Computed values

Formula; Space group; Case; Functional; Remark; Result; lab value
orthorhombic BaCaAg₂Sn₂; Imm2; -; r²SCAN+SOC; -; E_form -0.56 eV per atom; -
trigonal NbSn₃S₇Se; P3m1; -; r²SCAN+rVV10; -; minimum optical phonon frequency ω_min at the Γ point (imaginary modes negative) 18.35 cm-1; -
ZnPd3; I4/mmm; -; r2SCAN meta-GGA; without LO-TO splitting; highest optical phonon frequency at Γ 217 cm-1; -
triclinic Ag₂Hg₂P₂Se₅S₃; P1; -; r2SCAN meta-GGA; -; static dielectric constant ε0 13.7; -
cubic Li₆PO₅Cl; F4̄3m; -; r2SCAN meta-GGA; without LO-TO splitting; highest optical phonon frequency at Γ 1040 cm-1; -
hexagonal Zr₄Al₃; P6/mmm; -; r2SCAN meta-GGA; -; electron-phonon resistivity at 300 K 22.9 μΩ-cm; resistivity = 105.6 μΩ cm (293 K)
BePbPAs; I212121; -; DFT (PBEsol); -; E_form 0.00 eV per atom; -
ZrWN; Imma; on the lattice of TiWN; r²SCAN+SOC; -; density of electronic states g(E) within roughly 0.2 eV on either side of the Fermi level 0.352 states/eV per atom; -
tetragonal MgTi₂Zn; P4mm; at the lattice parameters of MgSc₂Zn; r2SCAN meta-GGA; -; "in-plane ρ0 × λ (⊥ c) 18.11 10⁻¹⁶ Ω m²; ρ × λ parallel to the c axis 13.95 10⁻¹⁶ Ω m²"; -
rhombohedral GaAlB₂N₄; R3m; -; PET-MAD-S 1.6 (machine-learned potential); -; minimum optical phonon frequency ω_min at the Γ point (imaginary modes negative) 133.1 cm-1; -
orthorhombic SrPtO₃; Cmcm; -; DFT-LDA; -; V/N 12.0 Å^3/atom; -
YTeF; R-3m; -; DFT (PBEsol); without LO-TO splitting; highest optical phonon frequency at Γ 408 cm-1; -
tetragonal GeSe₂; P4₁2₁2; -; HSE06 hybrid DFT; -; calculated lowest direct bandgap 2.475 eV; GeSe2 (P21/c): band gap = 2.5 eV (crystalline)
hexagonal ScZn₂; P6/mmm; -; SCAN; -; "density of electronic states g(E) within roughly 0.2 eV on either side of the Fermi level 0.576 states/eV per atom; ⟨vF⟩ 5.476 10⁵ m/s"; -
Na2InYI6; R3; -; r2SCAN meta-GGA; without LO-TO splitting; highest optical phonon frequency at Γ 162 cm-1; -
TaNi2B4; Immm; -; DFT (PBEsol); -; minimum optical phonon frequency ω_min at the Γ point (imaginary modes negative) 139.3 cm-1; -
W2RhAl; I4/mmm; -; vdW-DF-cx; -; calculated band gap 0.00 eV; -
orthorhombic AgNi₂Au₂Sn; Imm2; -; r2SCAN meta-GGA; -; V/N 16.5 Å^3/atom; -
hexagonal Zr₃CuGa₅; P6̄2m; -; r2SCAN meta-GGA; -; V/N 17.1 Å^3/atom; -
cubic CoSn₂; Fm3̄m; -; DFT (PBEsol); -; "density of electronic states g(E) within roughly 0.4 eV on either side of the Fermi level 0.581 states/eV per atom; highest Γ-point phonon frequency of the simulation cell 200.2 cm-1"; -
CeCuGe; P63/mmc; +1.6% biaxial strain in the (0001) plane, other dimensions held; r²SCAN-L; -; magnetization M 0.33 μB/atom; unstrained CeCuGe (P63/mmc): saturation moment per atom = 0.4 μB (powder, 4.2 K, magnetization to 35 T extrapolated to zero field)
tetragonal Ga₂PBi; I4̄2d; -; HSE06 hybrid DFT; -; E_form -0.22 eV per atom; -
Zr4PdPt; P4/mmm; -; DFT (PBEsol); -; V/N 19.4 Å^3/atom; -
RbCrSe2; R3m; -; HSE06 hybrid DFT; -; E_form -0.95 eV per atom; -